Formula, Space group, Case, Theory, Remark, Calculated E_gap [eV], experimental value
Li2SnN2(10-11) surface, #164, 5.1 Å thick film, GGA-PBEsol, -, 1.12, -
marcasite-type sodium superoxide(010) surface, -, 13.9 Å thick film, revPBE, -, 0.00, -
NbP, I41md, -, MS2, -, 0.00, "band gap = 0 eV (non-centrosymmetric tetragonal, metallic, no gap)"
aluminum niobate (AlNbO4), #30, -, HSEsol, -, 4.63, -
PdAuSn8(010) surface, #21, 11.5 Å thick film, optB88-vdW, -, 0.00, -
CdZnTe2(010) surface, #8, 8.8 Å thick film, GGA-PBEsol, -, 1.61, -
Ag3LiS2, #72, -, GGA-PBEsol, -, 1.37, -
Ge3Sn, P-3m1, "(10-10) surface, 14.4 Å film, hydrogen-capped", PBE+D3(BJ), -, 0.16, -
ilmenite CdTiO3, R-3, -, mBJ, -, 4.26, "CdTiO3 (R-3): band gap = 4.03 eV (film, 174.85 nm, UV-Vis transmission)"
α-GeSe, Pnma, "sheet, 2 layers", HSE06@PBE, -, 1.45, "GeSe (Pnma): band gap = 1.26 eV (nanostructure, 4 layers, diffuse reflectance)"
omega-phase hafnium(0001) surface, -, 10.1 Å thick film, DFT-LDA, -, 0.00, "bulk Hf (P63/mmc): band gap = 0 eV (a metal, no gap)"
zincblende beryllium telluride(110) surface, -, 9.9 Å thick film, DFT-LDA, -, 1.59, "bulk BeTe (zinc blende, F-43m): band gap = 2.8 eV (300 K, indirect, optical reflection)"
CsScW2O8, #164, -, GGA-PBE, -, 4.10, -
GeSSe, P3m1, "sheet, 3 layers", HSE06+D3(BJ), "doubtful: the step to a band edge, which was taken from another method's bands, may not hold here", 0.41, -
Mg2SnBr6, C2/m, "sheet, 1 layer", PBE0@PBE, -, 4.36, -
CdZnSSe(11-20) surface, #160, 8.1 Å thick film, HSE, -, 2.85, "Cd0.5Zn0.5S0.5Se0.5 (wurtzite, P63mc): band gap = 2.45 eV (film, 300 K, optical transmission)"
AgSbS3, #12, -, PBE+D3(BJ), doubtful: it relaxed to a cell whose proportions differ from the given one's by over 8%, 0.29, -
NbSe2, Cm, -, r²SCAN, -, 0.00, "NbSe2 (2H, P63/mmc): band gap = 0 eV (a metal, no gap)"
wurtzite-derived zinc silicon nitride(100) surface, -, 5.2 Å thick film, HSE06@PBE, -, 3.63, -
VSiC2(11-20) surface, #160, 4.6 Å thick film, GGA-PBE, -, 0.00, -
Li3Al2GaO6(010) surface, #12, 4.3 Å thick film, HSE06@PBE, -, 4.05, -
monoclinic indium tantalate(001) surface, -, 7.8 Å thick film, HSE06@PBE, -, 4.34, -
1T-tin disulfide, -, "nanosheet, 5 layers thick", PBE0@PBE, -, 2.88, SnS2 (P-3m1): band gap = 2.27 eV (monolayer)
WMoN, #74, -, GGA-PBE, -, 0.00, -
cuprostibite (dicopper antimonide), -, "(100) surface, 8.1 Å thick film", GGA-PBE, -, 0.00, "bulk Cu2Sb (P4/nmm): band gap = 0 eV (a metal, no gap)"
molybdenum tetraboride (MoB4), #71, "(110) surface, 7.6 Å thick film", GGA-PBEsol, -, 0.00, -
IrPtGeSi(100) surface, #31, 5.4 Å thick film, PW91, -, 0.00, -
Hg3Zn3Se3Te2S, #157, -, r²SCANh, -, 0.83, -
marcasite iron ditelluride(010) surface, -, 12.5 Å thick film, r²SCAN, doubtful, 0.00, "bulk FeTe2 (marcasite, Pnnm): band gap = 0.92 eV (polycrystal, thermal gap, from data above 600 K)"
zinc oxide (ZnO), -, "(10-10) surface, 8.4 Å thick film", HSE06@PBE, -, 2.69, bulk ZnO (P63mc): band gap = 3.2 eV (300 K)
WMoO6, #38, "nanosheet, 1-layer", SCAN, -, 0.29, -
Zn3CdCl8, #166, "nanosheet, 2 layers thick", HSE06@PBE, -, 5.56, -